DFT results

## GaCu$_{2}$Zn (No. 123)
PBE results
lowest optical-branch frequency at the BZ center (negative for an imaginary mode): 90.64 1/cm

## Fe$_{3}$PtPd$_{4}$Ni$_{4}$ (No. 25), shear strain of +2.25% between the [100] and [010] directions
PBE results
average nearest-neighbor distance: 2.573 Å
shortest center-to-vertex distance in the Pd coordination polyhedron: 2.630 Å
distance from palladium to the furthest atom in its first coordination sphere: 2.787 Å

## aluminium nitride (AlN) (No. 194), [11$\bar{2}$0] axis strained uniaxially by +0.75%
PBE results
hole eff. mass (directional harmonic avg.): 0.658 m_e
strain-induced change in total energy: 0.743 meV/atom
uniaxial normal stress (compression negative): 3.793 GPa

## Ti$_{3}$GeO$_{8}$ (No. 8), under biaxial strain of +3% in the (100) plane
GFN1-xTB (tight binding) results
remark: doubtful: it relaxed to a cell whose proportions differ from the given one's by over 8%
average electron effective mass: 1.92 m_e

## MgGeN2 (R-3m), +2% biaxial strain in the (0001) plane, other dimensions held
PBEsol results
static dielectric constant ε$_{0}$: 26.3

## Ag$_{2}$In$_{2}$Si (No. 8), at p = 8 GPa
PBEsol results
distance from indium to the furthest atom in its first coordination sphere: 3.066 Å
volumetric strain: -9.316 %

## InHg$_{3}$O$_{2}$ (No. 51)
MACE-MPA-0 (machine-learned potential) results
mean atomic volume: 21.8 Å3/atom

## Mn$_{2}$Nb$_{4}$Si$_{5}$ (No. 72)
PBE results
enthalpy of formation: -0.55 eV atom⁻¹

## YSc$_{2}$In$_{2}$N$_{5}$ (No. 44), under biaxial strain of -1% in the (001) plane
LDA results
mean atomic volume: 11.9 Å3/atom

## AlB5P6 (P-62m)
PBE+D3 results
enthalpy of formation: 0.06 eV atom⁻¹

## Zr4TaC5 (I4/mmm), -0.8% uniaxial strain along [100]
PBEsol results
c lattice constant: 23.11 Å
density: 8.188 g/cc
average nearest-neighbor distance: 2.272 Å
shortest center-to-vertex distance in the C coordination polyhedron: 2.218 Å
distance from carbon to the furthest atom in its first coordination sphere: 2.393 Å
⟨ε$_{⊥}$⟩: 0.177 %

## RbZn$_{2}$BO$_{3}$Br$_{2}$ (No. 155)
SevenNet-0 (machine-learned potential) results
remark: without LO-TO splitting
maximum zone-center phonon frequency (no LO-TO splitting): 1211 1/cm

## titanous chloride (TiCl$_{3}$), 2D form
r2SCAN results
ionisation energy: 5.76 eV

## Fe$_{2}$Pt$_{3}$Ni$_{3}$ (No. 47)
PBE results
mean density of states in a window of roughly ±0.2 eV centred on E$_{F}$: 0.871 states/eV per atom
DOS spin polarization near E$_{F}$: -52.62 %
maximum site-projected spin moment: 3.051 μB

## zinc tin trioxide (ZnSnO$_{3}$) (No. 62)
PBEsol results
density: 6.975 g/cc
average nearest-neighbor distance: 2.014 Å
unit cell dimension a: 5.320 Å
length of lattice vector b: 7.826 Å
c lattice constant: 5.308 Å
closest interatomic contact involving tin: 2.038 Å

## GaSc$_{2}$BN$_{4}$ (No. 156)
PBEsol results
hole eff. mass (directional harmonic avg.): 0.629 m_e

## titanium monosilicide (TiSi) (No. 65), [100] axis strained uniaxially by +2%
PBE results
remark: without LO-TO splitting
maximum zone-center phonon frequency (no LO-TO splitting): 350 1/cm

## Na$_{2}$ZnSnO$_{4}$ (No. 1)
PBEsol results
mean atomic volume: 11.5 Å3/atom

## PdPb2Zn (Pmm2)
MACE-MPA-0 (machine-learned potential) results
enthalpy of formation: -0.05 eV atom⁻¹

## ordered Sn$_{0.25}$Si$_{0.75}$O$_{2}$ (No. 65), +2.4% strain along [100], no Poisson relaxation
PBEsol results
theoretical lowest direct bandgap: 3.080 eV

## titanium nitride bromide (TiNBr), 2D form
r2SCAN results
theoretical bandgap energy: 0.91 eV

## HfWN$_{2}$ (No. 156)
PET-OMat-S (machine-learned potential) results
G$_{VRH}$: 34.92 GPa
Hill Young's modulus E$_{H}$: 99.20 GPa
C$_{11}$: 228.4 GPa
C$_{12}$: 159.3 GPa
C$_{13}$: 199.8 GPa
C$_{33}$: 416.0 GPa

## Ru$_{2}$N (No. 166)
PBE results
mean density of states in a window of roughly ±0.2 eV centred on E$_{F}$: 1.088 states/eV per atom
average Fermi velocity: 4.266 10⁵ m/s

## SrCo$_{2}$Ge$_{2}$ (No. 139)
PET-OMat-S (machine-learned potential) results
mean atomic volume: 17.9 Å3/atom

## ordered Sc$_{0.5}$In$_{0.5}$N (No. 166)
LDA (VWN) results
theoretical lowest direct bandgap: 2.546 eV

## ordered Sb$_{2}$S$_{0.5}$Te$_{2.5}$ (No. 6), [001] axis strained uniaxially by -3%
PBE+D3(BJ) results
mean atomic volume: 29.9 Å3/atom

## Nb$_{3}$Mo$_{3}$CoAg (No. 146)
WC results
mean density of states in a window of roughly ±0.2 eV centred on E$_{F}$: 1.162 states/eV per atom
DOS spin polarization near E$_{F}$: 10.20 %
maximum site-projected spin moment: 0.921 μB

## CaCo3Ti4O12 (Im-3)
r2SCAN results
maximum site-projected spin moment: 2.660 μB
measured: ordered moment 3.76 μB (for Co, 1.6 K, neutron powder diffraction)

## L10 NiPt (P4/mmm)
r2SCAN results
mean atomic volume: 13.1 Å3/atom

## MgCdCl4, sheet
PBEsol results
ionisation energy: 7.89 eV

## WNb$_{3}$Se$_{4}$Te$_{4}$ (No. 156)
LDA results
theoretical bandgap energy: 0.00 eV

## Ag$_{5}$NI$_{2}$ (No. 166)
PET-OMat-S (machine-learned potential) results
enthalpy of formation: 0.32 eV atom⁻¹